Mg$_3$Hg$_3$Se$_2$Te$_4$ (space group No. 156) | PBEsol | heat of formation: -0.57 eV per atom
Ta3MnAl2B (space group Fd-3m) | PBE | heat of formation: -0.45 eV per atom
CrNO$_4$ (space group No. 63) | PBEsol | heat of formation: -0.96 eV per atom
CuScO$_2$ (space group No. 123) | LDA (remark: doubtful: it includes the strain energy of another functional's geometry) | heat of formation: -2.22 eV per atom
SbBP$_2$ (space group No. 156) | PET-OMat-S (machine-learned potential) | heat of formation: 0.22 eV per atom
ordered Sn$_{0.2}$Ge$_{0.4}$Si$_{0.4}$ (space group No. 160) | PBE | heat of formation: 0.10 eV per atom
Ir$_2$CoPtAl$_4$ (space group No. 65) | r²SCAN+rVV10 (remark: doubtful: it includes the strain energy of another functional's geometry) | heat of formation: -0.93 eV per atom
IrNiSi$_2$ (space group No. 31) | LDA (remark: doubtful: it includes the strain energy of another functional's geometry) | heat of formation: -0.66 eV per atom
HfN (space group P63/mmc) | PBEsol | heat of formation: -1.93 eV per atom [observed: HfN (Fm-3m): formation enthalpy = -371 kJ/mol, or -1.92 eV/atom]
BiRuSc$_2$O$_6$ (space group No. 146) | PBE | heat of formation: -2.15 eV per atom
AuSn (space group No. 62) | PET-MAD-S 1.6 (machine-learned potential) | heat of formation: -0.06 eV per atom [observed: AuSn (hexagonal, P63/mmc): formation enthalpy = -30.5 kJ/mol, or -0.158 eV/atom (298 K)]
K2NiF4-type Ca$_2$SiO$_4$ | r2SCAN (remark: doubtful: it includes the strain energy of another functional's geometry) | heat of formation: -3.12 eV per atom [observed: Ca2SiO4 (β (larnite), P21/c): formation enthalpy = -2255 kJ/mol (298.15 K)]
Mn$_3$InN (space group No. 221) | SCAN (remark: doubtful) | heat of formation: -0.28 eV per atom
HfSiO$_4$ (space group No. 187) | MACE-MPA-0 (machine-learned potential) | heat of formation: -3.19 eV per atom [observed: HfSiO4 (I41/amd): formation enthalpy = -2050 kJ/mol (powder, 298 K, drop solution calorimetry)]
1T-ZrSe$_2$ (space group No. 164) | LAK (remark: doubtful: it includes the strain energy of another functional's geometry) | heat of formation: -1.48 eV per atom
WSeTe (space group No. 187) | optB88-vdW | heat of formation: -0.25 eV per atom
HfWO$_5$ (space group No. 38) | r2SCAN | heat of formation: -2.79 eV per atom
TaZrTe$_4$ (space group No. 10) | PBE (remark: doubtful: it includes the strain energy of another functional's geometry) | heat of formation: -0.61 eV per atom
InBAl$_4$N$_6$ (space group No. 8) | PBEsol | heat of formation: -1.04 eV per atom
BaMgGe (space group No. 216) | vdW-DF-cx | heat of formation: -0.44 eV per atom
Ag$_3$AsO$_3$ (space group No. 161) | SevenNet-0 (machine-learned potential) | heat of formation: -0.56 eV per atom
NaBiRu2O6 (space group P4mm) | PBE | heat of formation: -1.06 eV per atom
Hg2AsCl (space group R3m) | PBEsol | heat of formation: -0.15 eV per atom
Pt$_5$Ni$_3$ (space group No. 35) | LDA (remark: doubtful: it includes the strain energy of another functional's geometry) | heat of formation: 0.03 eV per atom
NiCu$_3$Al$_4$ (space group No. 123) | SCAN (remark: doubtful: it includes the strain energy of another functional's geometry) | heat of formation: -0.43 eV per atom
cubic BaTiO$_3$ (space group No. 221), starting symmetry: Pmmm | PBE | heat of formation: -3.07 eV per atom [observed: BaTiO3 (P4mm): formation enthalpy = -1660 kJ/mol (298 K, Barin's thermochemical tables)]
ordered Mo$_{0.5}$W$_{0.5}$Co$_2$ (space group No. 187) | PET-OMat-S (machine-learned potential) | heat of formation: 0.02 eV per atom
RuSeTe (space group No. 31) | PET-MAD-S 1.6 (machine-learned potential) | heat of formation: -0.45 eV per atom
ScAlO$_3$ (space group No. 127) | MS2 (remark: doubtful: it includes the strain energy of another functional's geometry) | heat of formation: -3.14 eV per atom
In$_2$NSb (space group No. 115) | r2SCAN | heat of formation: 0.19 eV per atom
LaTiPb (space group No. 194) | PBEsol | heat of formation: -0.20 eV per atom
Cs$_2$TlCoF$_6$ (space group No. 12) | PBE+U | heat of formation: -2.57 eV per atom